DFT results

Compound	Symmetry	Case	Theory	Atomic volume [Å³/atom]	observed
rock-salt germanium selenide	#225	at 3 GPa	DFT-PBE	22	GeSe (Pnma) at ambient pressure: volume = 22.91 Å³/atom (diffraction)
15R-silicon carbide	-	-	DFT-PBE	10	SiC (P3m1): volume = 10.35 Å³/atom (diffraction)